ZrIr [Pm-3m]; GGA-PBE; m_spin(Ir) 0.00 μ_B
Heusler Co2FeGe; PBE0; volume 11.7 Å³ per atom
hexagonal hafnium diboride; r2SCAN+rVV10; bulk elastic modulus 260 GPa [experiment: bulk modulus = 282 GPa (powder, radial X-ray diffraction under pressure)]
corundum-type vanadium sesquioxide; PBE0; m_spin(V) 1.48 μ_B [experiment: ordered moment = 1.2 μB (for V)]
orthorhombic Sr2SnSe5 [P2_12_12, orthorhombic]; revPBE; a-axis lattice constant 12.342 Å; b lattice parameter 17.065 Å; lattice parameter c 8.880 Å [experiment: a = 12.057, b = 16.583, c = 8.639 Å (293 K, diffraction, on the paper's own axes)]
BeTe [F-43m], on the r2SCAN+rVV10 structure; r²SCAN (remark: of the electrons alone, at long wavelengths); refraction index 2.63; birefringence δ 0.000 [experiment: refractive index = 2.65 (at 589 nm)]
cubic Ca4Al6WO16 [I-43m, cubic]; r2SCAN+D3 (remark: D3 may have made this false); volume 15.1 Å³ per atom [experiment: volume = 14.85 Å³/atom (diffraction)]
huntite-type YAB; B3LYP, Reuss's bound, as under hydrostatic pressure; bulk elastic modulus 187 GPa
cubic europium titanate (EuTiO3) [Pm-3m, cubic]; r²SCAN; volume 11.9 Å³ per atom [experiment: volume = 11.91 Å³/atom (diffraction)]
CsVO3 [Pbcm]; r2SCAN+rVV10; theoretical direct gap E_g^dir 3.49 eV
trirutile-type nickel tantalate; BEEF-vdW; m_spin(Ni) 1.58 μ_B [experiment: ordered moment = 1.6 μB (for Ni, 1.5 K, neutron powder diffraction)]
dolomite calcium magnesium carbonate; PBE0; a-axis lattice constant 4.808 Å; lattice parameter c 16.078 Å [experiment: a = 4.808, c = 16.01 Å (dolomite, 299 K, X-ray diffraction)]
h-holmium manganite; r2SCAN+rVV10; C33 355 GPa; C44 104 GPa; C66 58.3 GPa
ZrB12 [Fm-3m]; revTPSS; a-axis lattice constant 7.368 Å [experiment: a = 7.408 Å (cubic)]
wolframite-type MgWO4 [P2/c]; revPBE+D3; a-axis lattice constant 4.698 Å; b lattice parameter 5.714 Å; lattice parameter c 4.945 Å; unit cell parameter beta 90.53 degrees [experiment: a = 4.688 Å (single crystal, 293 K, single-crystal X-ray diffraction, on the paper's own axes)]
magnesium aluminate spinel, at the r²SCAN equilibrium geometry; G0W0@HSE06; theoretical bandgap 9.13 eV
cubic Co3Al2Si3O12 [Ia-3d, cubic]; r2SCANh; m_spin(Co) 2.68 μ_B
AlB2-type holmium diboride; r2SCANh; formation energy from the elements -0.68 eV/atom
tetragonal Li2TiGeO5 [P4/nmm, tetragonal]; r2SCANh; high-frequency dielectric constant 3.35
γ-CuTi-type TiAg; optB86b-vdW; formation energy from the elements -0.07 eV/atom [experiment: formation enthalpy = -3.199 kJ/mol (powder, direct synthesis calorimetry)]
calomel (mercurous chloride); vdW-DF3-opt2; theoretical direct gap E_g^dir 2.93 eV
orthorhombic TlHgCl3 [Pnma, orthorhombic]; HSE06, corrected for spin-orbit coupling; formation energy from the elements -0.85 eV/atom
aluminum antimonide (AlSb), based on the r²SCAN-rVV10 crystal structure; LC-ωPBE; theoretical direct gap E_g^dir 6.74 eV [experiment: smallest direct gap = 2.39 eV (zincblende, 0 K)]
monoclinic nickel diphosphide [C2/c, monoclinic]; HSE06+D3 (remark: D3 may have made this false); a-axis lattice constant 6.233 Å; b lattice parameter 5.532 Å; lattice parameter c 5.546 Å; unit cell parameter beta 119.51 degrees [experiment: a = 6.374, b = 5.616, c = 5.629 Å (single crystal, 100 K, single-crystal X-ray diffraction, on the paper's own axes)]
hexagonal tantalum diboride; r2SCAN+D4; isotropic shear modulus 212 GPa; polycrystalline Young's modulus E 521 GPa; isotropic transverse contraction ratio 0.231; C11 635 GPa; C12 149 GPa; C13 219 GPa [experiment: shear modulus = 228 GPa (powder), Young's modulus = 550 GPa]
RbCuZrSe3 [Cmcm]; r2SCANh; formation energy from the elements -1.38 eV/atom
tetragonal thallium selenoiodide (Tl6SeI4) [P4/mnc, tetragonal]; optB88-vdW; volume 38.1 Å³ per atom [experiment: volume = 37.04 Å³/atom (diffraction)]
D022 vanadium trialuminide; r2SCAN+D3; magnetization M 0.00 μB per atom
diaspore (AlO(OH)) [Pnma]; HSE06+D3; volume 7.2 Å³ per atom [experiment: volume = 7.38 Å³/atom (diffraction)]
antifluorite magnesium plumbide, at the r²SCAN equilibrium geometry; CAM-B3LYP; theoretical bandgap 2.23 eV
foordite (tin niobate); MS2; volume 13.0 Å³ per atom [experiment: volume = 12.87 Å³/atom (diffraction)]
tetragonal LaNiO2 [P4/mmm, tetragonal]; r2SCANh; m_spin(Ni) 1.18 μ_B